{"compound": "ordered GaP0.2Sb0.8", "space_group": "P4/mmm", "method": "r2SCAN meta-GGA", "remark": "doubtful", "density of states N(E) averaged over approximately E_F ± 0.2 eV [states/eV per atom]": 0.451}
{"compound": "YLaSi2O7", "space_group": "C2", "method": "DFT (PBEsol)", "effective mass of electrons [mₑ]": 0.55}
{"compound": "ordered PbSe0.5Te0.5", "space_group": "R-3m", "method": "DFT-LDA", "E_form [eV per atom]": -0.44}
{"compound": "BiWI", "space_group": "P-6m2", "method": "rev-vdW-DF2", "V/N [A^3/atom]": 25.5}
{"compound": "InScYN3", "space_group": "P3m1", "system": "(0001)-plane biaxial strain: -1.5%", "method": "DFT (PBE)", "remark": "without LO-TO splitting", "top zone-centre optical mode [cm-1]": 590}
{"compound": "ZrHf2GeO8", "space_group": "Amm2", "method": "DFT-LDA", "V/N [A^3/atom]": 10.5}
{"compound": "Ti2CN", "space_group": "P4/mmm", "system": "under 2 GPa", "method": "LAK", "density of states N(E) averaged over approximately E_F ± 0.2 eV [states/eV per atom]": 0.307, "avg. Fermi velocity v_F [10⁵ m/s]": 6.273}
{"compound": "ordered In0.5Ga0.5Sb", "space_group": "P3m1", "system": "+1% [11-20] uniaxial strain", "method": "PBE+D3", "V/N [A^3/atom]": 33.0}
{"compound": "fluorite-type LaH2", "space_group": "Fm-3m", "method": "DFT (PBE)", "bulk modulus K [GPa]": 63, "measured": "bulk modulus 66.7 GPa (at room temperature, by high-pressure x-ray diffraction)"}
{"compound": "CdAu3", "space_group": "Pm-3m", "system": "under 12 GPa", "method": "SCAN", "remark": "without LO-TO splitting", "top zone-centre optical mode [cm-1]": 176}
{"compound": "β-H2CdO2", "system": "uniaxially strained by -1.5% along [0001], zero transverse strain", "method": "DFT-LDA", "remark": "without LO-TO splitting", "top zone-centre optical mode [cm-1]": 3545, "measured": "unstrained H2CdO2 (P-3m1): highest zone-centre phonon 3607 cm⁻¹ (powder, infrared absorption)"}
{"compound": "PtPdTi2", "space_group": "Pmm2", "method": "MACE-MPA-0 (machine-learned potential)", "E_form [eV per atom]": -0.75}